Calculated properties

Formula & Symmetry & Case & observed & Functional & Result \\
\hline
PdAu3In & Cmcm & - & - & DFT (r2SCAN) & K$_0$ 141 GPa \\
GaCr3S6 & P3m1 & - & - & DFT (r2SCAN) & ΔE$_f$ -0.99 eV atom⁻¹ \\
Ti$_2$GeC MAX phase & - & (0001) facet & - & DFT (r2SCAN) & surface energy 2.63 J/m2 \\
SrCoRuO$_5$ & P2$_1$/c, monoclinic & - & - & DFT (r2SCAN) & calculated density 5.58 g/cm3; decomposition energy ΔE$_d$ (compound minus competing phases) 60 meV per atom; cohesive energy per atom 5.10 eV atom⁻¹ \\
YScSi$_2$O$_7$ & C2, monoclinic & - & - & hybrid DFT (HSE06) & theoretical smallest direct gap 6.78 eV; theoretical electronic band gap E$_g$ with SOC included 6.68 eV \\
Sr$_2$Fe$_2$Si$_2$C & C2/m, monoclinic & - & - & r2SCAN+DMFT at 600 K with a fixed double counting, paramagnetic & DMFT bandgap E$_g$ in the PM phase 0.0 eV; m*/m$_{DFT}$ from DMFT 1.20; DMFT Sommerfeld coefficient per mole of formula units 7.6 mJ/(mol K²); largest equal-time local moment along one axis in DMFT 1.67 μ_B; largest long-time local moment (z component, paramagnetic DMFT) 0.15 μ_B \\
Mn$_2$Co$_3$Ga & Cmmm, orthorhombic & - & - & DFT (r2SCAN) & calculated density 8.36 g/cm3; decomposition energy ΔE$_d$ (compound minus competing phases) 45 meV per atom; cohesive energy per atom 4.08 eV atom⁻¹; density of states at the Fermi level 0.43 per eV per atom \\
SrZn$_2$P$_2$ & P$\bar{3}$m1, trigonal & - & smallest direct gap = 1.89 eV (powder, diffuse reflectance) & hybrid DFT (HSE06) & theoretical smallest direct gap 1.79 eV \\
InAsSe$_3$ & Cmc2$_1$, orthorhombic & - & - & hybrid DFT (HSE06) & theoretical smallest direct gap 1.63 eV \\
Y$_2$TiWO$_8$ & C2, monoclinic & - & - & DFT (r2SCAN) & volume 12.0 Å³ per atom \\
zinc-blende aluminium arsenide & F$\bar{4}$3m, cubic & - & - & AFQMC on cohesion (against r2SCAN) & AFQMC correction to E$_{coh}$ 0.04 eV atom⁻¹ \\
VCo & Pm$\bar{3}$m, cubic & - & - & DFT (r2SCAN) & ΔE$_f$ -0.15 eV atom⁻¹ \\